Q: What does DFT (PBEsol) give for rhombohedral YAlN2 [R3m, #160] (remark: without LO-TO splitting)?
A: The highest Γ-point phonon frequency is 706 1/cm.

Task: estimate the MACE-MPA-0 (machine-learned potential) result for monoclinic Sc5InN6 [P2/m, #10] (-1% uniaxial strain along [010]).
Answer: atomic volume 11.6 Å³ per atom

Q: What does DFT (r2SCAN) give for trigonal Tl2As2SnS6 [P-3, #147] (-1.2% biaxial strain in the (0001) plane)?
A: The strain-induced change in total energy is 2.769 meV atom⁻¹ and the average in-plane normal stress (+ tensile, − compressive) is -1.385 GPa.

Q: What does HSE06@PBE give for monoclinic In4Ga2P3As3 [Cm, #8] (-1% biaxial strain in the (001) plane)?
A: The theoretical band-gap energy is 1.02 eV.

Task: estimate the RPBE result for orthorhombic HfSiO4 [Cmmm, #65].
Answer: theoretical direct band gap 1.922 eV

Task: estimate the DFT (r2SCAN) result for Th2Ag [I4/mcm] (on the lattice of Th2Cu).
Answer: average DOS within approximately ±0.2 eV of the Fermi level 0.991 states/eV per atom

Q: What does PBE+U give for orthorhombic EuRh2Zn10 [Cmcm, #63]?
A: The unit cell dimension a is 9.009 Å, the lattice parameter b is 10.59 Å and the lattice constant c is 8.931 Å.

Q: What does PET-OMat-S (machine-learned potential) give for cubic La3ScBr3 [Pm-3m, #221]?
A: The polycrystalline longitudinal elastic wave velocity vl is 3.482 km s⁻¹, the S-wave velocity of the polycrystalline material is 1.935 km s⁻¹ and the elastic Debye temperature θD is 197.2 K.

Task: estimate the HSE06@PBE result for CaMgF4 [Cmc21] (at 4 GPa).
Answer: theoretical band-gap energy 9.11 eV

Task: estimate the DFT (PBE) result for tetragonal ordered Zr0.5Ti0.5O2 [P4/mmm, #123] (remark: doubtful).
Answer: electron band mass 2.13 m₀

Q: What does MACE-MPA-0 (machine-learned potential) give for monoclinic Ga2B3N3As2 [Cm, #8] (at 2 GPa)?
A: The atomic volume is 11.1 Å³ per atom.

Q: What does DFT (r2SCAN) give for tetragonal Cr2Au [I4/mmm, #139] (remark: doubtful)?
A: The atomic volume is 13.6 Å³ per atom.

Q: What does DFT (PBEsol) give for orthorhombic InGaAl2PAs3 [Amm2, #38]?
A: The enthalpy of formation is -0.33 eV/atom.

Task: estimate the DFT (PBEsol) result for orthorhombic TaNbAsP [Imm2, #44] (+2.4% biaxial strain in the (001) plane, other dimensions held) (remark: doubtful).
Answer: average band velocity magnitude at EF 3.156 10⁵ m/s

Task: estimate the PET-OMat-S (machine-learned potential) result for tetragonal Fe2Co3Ni3 [P4mm, #99].
Answer: atomic volume 11.0 Å³ per atom

Q: What does HSE06@PBE give for Ga4P2AsSb [I-4] (+0.8% biaxial strain in the (110) plane)?
A: The theoretical direct band gap is 1.354 eV.

Q: What does DFT (PBE) give for cubic CsSnBr3 [Pm-3m, #221] (+2% uniaxial strain along [110])?
A: The lowest zone-center optical phonon frequency (negative if imaginary) is -45.65 1/cm.

Task: estimate the DFT (r2SCAN) result for monoclinic TiSiN2O [Cc, #9] (+1.2% biaxial strain in the (010) plane).
Answer: atomic volume 14.2 Å³ per atom

Q: What does WC give for monoclinic B4AlSbAs4 [Cm, #8] (+1.5% shear strain between [010] and [001])?
A: The orientationally averaged effective hole mass (harmonic average) is 0.240 m₀.

Q: What does rigid-ion Morse (force field) give for A-type Gd2O3?
A: The atomic volume is 14.9 Å³ per atom.
In the lab, Gd2O3 (Ia-3) shows a volume of 15.70 Å³/atom (diffraction).

Q: What does PET-OMat-S (machine-learned potential) give for trigonal PtPb4C4Sn [P3m1, #156]?
A: The bulk modulus B is 79 GPa.

Task: estimate the DFT (PBEsol) result for rhombohedral ordered NiGe0.25Si0.75 [R3, #146] (+1.2% shear strain between [11-20] and [0001]).
Answer: mean nearest-neighbor separation 2.359 Å, minimum first-shell distance around Si 2.336 Å and distance from Si to its farthest first-shell neighbor 2.846 Å

Task: estimate the WC result for Al2AsP [P3m1] (on the lattice of Ga2AsP).
Answer: theoretical band-gap energy 1.10 eV

Q: What does MACE-MPA-0 (machine-learned potential) give for orthorhombic SnGeSi2O8 [Cmmm, #65]?
A: The bulk modulus B is 231 GPa.

Task: estimate the SCAN result for orthorhombic TaMoW2 [Pmmm, #47].
Answer: enthalpy of formation -0.10 eV/atom

Q: What does DFT (r2SCAN) give for hexagonal BeF2 [P6222, #180]?
A: The atomic volume is 12.4 Å³ per atom.
When it is measured, the volume is 12.43 Å³/atom (diffraction).

Task: estimate the DFT (PBE) result for orthorhombic NbMo [Cmmm, #65].
Answer: average DOS within approximately ±0.2 eV of the Fermi level 0.682 states/eV per atom

Task: estimate the GFN1-xTB (tight binding) result for a nanosheet of TaNbMo2Se8 (+1.5% uniaxial strain in its plane, at right angles to a shortest lattice vector, other dimensions held) (remark: doubtful: the gap is so narrow that the bands may be crossed or inverted).
Answer: theoretical direct band gap 0.038 eV

Task: estimate the HSE06@PBE result for ideal β-cristobalite GeO2 [Fd-3m].
Answer: theoretical band-gap energy 4.75 eV
In the lab, GeO2 (rutile, P42/mnm) shows a band gap of 4.68 eV.

Q: What does DFT (PBE) give for EuPd2Ge2 [P4/nmm] (at 8 GPa)?
A: The maximum atom-resolved spin moment is 6.461 Bohr magnetons.

Task: estimate the rev-vdW-DF2 result for trigonal SnBi4Te7 [P-3m1, #164] (+1.5% biaxial strain in the (0001) plane, other dimensions held).
Answer: strain-induced change in total energy 4.151 meV atom⁻¹ and average in-plane normal stress (+ tensile, − compressive) 1.247 GPa

Task: estimate the GW (G0W0 from PBE) result for HfSiC2 [P63mc].
Answer: theoretical direct band gap 1.460 eV